Simulation summary

hybrid DFT (HSE06) predicts that Ag5 Ni3 Pt1 (Imm2) (treated as non-magnetic) has a calculated band gap of 0.00 eV. hybrid DFT (HSE06) gives SnGeS4 (P-42c) a calculated band gap of 2.33 eV. HSE06+D3(BJ) predicts that As2 C2 F12 N2 Te4 (P2$_{1}$/c) (pressurized to 4 GPa) has a calculated band gap of 1.92 eV. vdW-DF predicts that KAuCdS2 (P2/c) (+1% uniaxial strain along [100], other dimensions held) has a calculated band gap of 2.22 eV. hybrid DFT (HSE06) gives Ba1 Hf1 N2 O8 (P$\bar{3}$m1) a calculated band gap of 5.06 eV. hybrid DFT (HSE06) gives potassium thiogallate (C2) a calculated band gap of 4.16 eV. SCAN predicts that Co2 Nb1 Sb1 (Fm$\bar{3}$m) has a calculated band gap of 0.00 eV. hybrid DFT (HSE06) predicts that scheelite-type CaMoO4 (I41/a) has a calculated band gap of 5.05 eV. In experiments on CaMoO4 (I41/a), the band gap is 4.5 eV (tetragonal scheelite, single crystal, optical absorption). hybrid DFT (HSE06) predicts that famatinite-type Cu$_{3}$SbSe$_{4}$ ((110)-plane biaxial strain: -1.5%) has a calculated band gap of 0.00 eV. In experiments on unstrained Cu3SbSe4 (stannite type, I-42m), the band gap is 0.3 eV (298 K). mBEEF gives Co1 Pd3 (P6$_{3}$/mmc) ((0001)-plane biaxial strain: +1.5%) a calculated band gap of 0.00 eV. RS-DDH gives C$_{16}$H$_{11}$IO (P1) a calculated band gap of 3.90 eV. HSE06+D3(BJ) predicts that LuOBiS2 (P4/nmm) (on the lattice of CeOBiS2) has a calculated band gap of 1.15 eV. ωB97X gives Se2 Tl1 Yb1 (P6$_{3}$/mmc) (remark: 4f levels left out) a calculated band gap of 5.22 eV. hybrid DFT (HSE06) predicts that Cu2Sb-type MnAlGe (P4/nmm) (-2.25% biaxial strain in the (001) plane, other dimensions held) has a calculated band gap of 0.00 eV. In experiments on unstrained MnAlGe (P4/nmm), the band gap is 0 eV (metallic, no gap). SOGGA gives Au4 Ca5 Mg1 (P4/mmm) (+2.4% uniaxial deformation along [001], cell otherwise fixed) a calculated band gap of 0.00 eV. DFT (LDA) predicts that tetragonal strontium molybdate (pressurized to 16 GPa) has a calculated band gap of 3.80 eV. WC predicts that KNaSe (P4/nmm) has a calculated band gap of 2.06 eV. hybrid DFT (HSE06) predicts that Co3 Mo2 Ru7 (Pm) (sheared by +2.25% between the [100] and [010] axes) has a calculated band gap of 0.00 eV. revTPSS predicts that Mg6SnSiNF (F-43m) (-1.6% uniaxial strain along [111]) has a calculated band gap of 0.00 eV. DFT (LDA) gives Br6 In2 Rb1 Y1 (R3) a calculated band gap of 3.18 eV. hybrid DFT (HSE06) predicts that double perovskite Ba$_{2}$CuOsO$_{6}$ ((001)-plane biaxial strain: -4.5%) (remark: doubtful) has a calculated band gap of 0.00 eV. LDA (VWN) predicts that Ni2 Pd1 Sc3 (P4/mmm) has a calculated band gap of 0.00 eV. hybrid DFT (HSE06) gives Cd1 In4 P4 S1 (R3m) ((0001)-plane biaxial strain: +1%) a calculated band gap of 1.30 eV. r2SCAN+rVV10 predicts that Ir2 Sb2 V1 Y1 (Pmn2$_{1}$) has a calculated band gap of 0.53 eV.